compound; symmetry; case; measured; theory; remark; result
magnesium zinc tin oxide (MgZnSn2O6); R3, No. 146; -; -; r2SCAN meta-GGA; -; directional harmonic mean hole mass ⟨1/mh*⟩⁻¹ 2.076 m0
chalcopyrite AgInS2; I-42d; -; -; r²SCAN+D3(BJ); -; "Hill-averaged shear modulus GH 13.92 GPa; modulus of elasticity (Hill average) 38.87 GPa; elastic modulus C11 73.35 GPa; elastic modulus C12 57.05 GPa; elastic modulus C13 56.61 GPa"
AuCu2AsSe3S; Cm, No. 8; +3% uniaxial strain along [001], other dimensions held; -; DFT (PBE); -; "average nearest-neighbor distance 2.394 Å; shortest S–neighbor distance in the first coordination shell 2.291 Å; maximum distance from S to its first-shell neighbors 2.523 Å"
titanium molybdenum aluminum carbide (TiMoAlC); P-3m1, No. 164; +1% biaxial strain in the (0001) plane; -; PET-OMat-S (machine-learned potential); -; average volume per atom 13.9 A^3/atom
CoFe; R-3m; -; -; WC; doubtful: it includes the strain energy of another functional's geometry; ΔE (vs. Cmmm phase) 65.17 meV/atom
TiSeTe; P-6m2, No. 187; on the lattice of MoSeTe; -; rev-vdW-DF2; -; electronic DOS in a window of about ±0.2 eV centered on the Fermi energy 0.710 states/eV per atom
GaB5N4P2; Amm2; -; -; PET-MAD-S 1.6+D3(BJ) (machine-learned potential); -; average volume per atom 11.8 A^3/atom
intermetallic Ir3Pt; Pm-3m, No. 221; -; -; DFT (PBEsol); -; "Poisson's ratio (Hill) 0.275; longitudinal wave speed cL in a polycrystal 5.244 km/s; isotropic aggregate VS 2.924 km/s; elastic Debye temperature θD 399.4 K"
Ge3Si3N8; P-6, No. 174; +1% biaxial strain in the (0001) plane; -; PBE+D3; -; average volume per atom 11.7 A^3/atom
WMoSe2S2; P3m1, No. 156; -; WMoSe2S2 (alloy, P63/mmc): optical gap 1.74 eV (nanostructure, UV-Vis absorbance); HSE06+D3(BJ); -; computed electronic band gap 1.21 eV
Ga2B3N4As; R3m; +1.2% biaxial strain in the (0001) plane; -; DFT (PBE); -; electronic DOS in a window of about ±0.2 eV centered on the Fermi energy 0.127 states/eV per atom
CuAu-ordered GaInP2; P-4m2; +1.6% biaxial strain in the (001) plane; -; DFT (PBEsol); -; lowest q = 0 optical phonon frequency ν_opt (minus sign if imaginary) 80.67 cm-1
Bi2Br2ClI3; -; isolated sheet; -; PBE+D3; doubtful; ionization potential 6.69 eV
gallium aluminum arsenide (GaAlAs2); Cm, No. 8; -1.5% uniaxial strain along [100]; -; GFN1-xTB (tight binding); -; average volume per atom 22.6 A^3/atom
MoReS6; P4/m; -; -; DFT (PBEsol); -; "lattice parameter a 5.949 Å; cell parameter along the c axis 4.561 Å; crystallographic density Dx 4.881 g cm⁻³; average nearest-neighbor distance 2.199 Å"
intermetallic FePt; Pm-3m, No. 221; -; FePt (CuAuI type, P4/mmm): ordered moment 2.8 μB (for Fe, 300 K, atomically ordered); LDA (VWN); not the ground state; "electronic DOS in a window of about ±0.2 eV centered on the Fermi energy 1.507 states/eV per atom; average band velocity magnitude at EF 2.974 10⁵ m/s; spin polarisation in the vicinity of the Fermi level -82.27 %; largest local spin magnetic moment μ_spin 2.961 Bohr magnetons"
Pb3CdSeTe3; Amm2, No. 38; -; -; DFT (PBEsol); -; me* 0.21 m0
H2CdGeO4; Pm, No. 6; +0.5% biaxial strain in the (001) plane; -; MACE-MPA-0 (machine-learned potential); -; "elastic strain energy 0.303 meV/atom; mean in-plane stress σ∥ (positive = tensile) 1.012 GPa"
PtPd3Ge2Si2; Pm, No. 6; -; -; DFT (PBEsol); -; electronic DOS in a window of about ±0.2 eV centered on the Fermi energy 0.253 states/eV per atom
hexagonal K3Bi; P63/mmc; -; density 2.98 g/cm³ (hexagonal, calculated density), a = 6.18, c = 10.93 Å (Na3As type); r2SCAN meta-GGA; -; "crystallographic density Dx 3.138 g cm⁻³; average nearest-neighbor distance 3.560 Å; lattice parameter a 7.963 Å; cell parameter along the c axis 6.288 Å; average K-site bond length (12 nearest neighbors) 3.970 Å"
CrRu2Si; Fm-3m; -; -; DFT (PBEsol); not the ground state; net magnetization 0.50 Bohr magnetons per atom
lead tin titanium oxide (Pb2SnTiO6); Fm-3m, No. 225; -0.75% biaxial strain in the (001) plane; -; PET-MAD-S 1.6 (machine-learned potential); -; "elastic strain energy 1.540 meV/atom; mean in-plane stress σ∥ (positive = tensile) -2.557 GPa"
ZnHgS2; P3m1; -; -; DFT (PBEsol); -; average volume per atom 22.2 A^3/atom
SnMoSeTe3; P3m1; -; -; rev-vdW-DF2; -; electronic DOS in a window of about ±0.2 eV centered on the Fermi energy 0.363 states/eV per atom
GeIn2Te4; R-3m, No. 166; -; -; DFT (PBEsol); -; average volume per atom 28.1 A^3/atom
cubic K2AgSbCl6; -; -; -; HSE03; -; computed electronic band gap 1.85 eV
NiSi2; Fm-3m; +3% biaxial strain in the (111) plane; -; DFT (PBEsol); doubtful; elastic strain energy 18.96 meV/atom
intermetallic CuNiSn; I4/mmm, No. 139; -; -; PET-OMat-S (machine-learned potential); -; average volume per atom 15.0 A^3/atom
Co3PdGeSi3; Pm, No. 6; -; -; DFT (PBEsol); -; average Pd-site bond length (10 nearest neighbors) 2.581 Å
lithium carbide (LiC6); P6/mmm, No. 191; +1.5% biaxial strain in the (0001) plane; -; DFT (PBEsol); -; "electronic DOS in a window of about ±0.2 eV centered on the Fermi energy 0.160 states/eV per atom; elastic strain energy 10.89 meV/atom; mean in-plane stress σ∥ (positive = tensile) 15.47 GPa"
HfZrTiN3; P3m1; +1% uniaxial strain along [0001], other dimensions held; -; LAK; -; computed electronic band gap 0.00 eV
calcium zinc fluoride (CaZnF4); P4/mmm, No. 123; -; -; rSCAN; doubtful: it includes the strain energy of another functional's geometry; ΔHf -3.30 eV per atom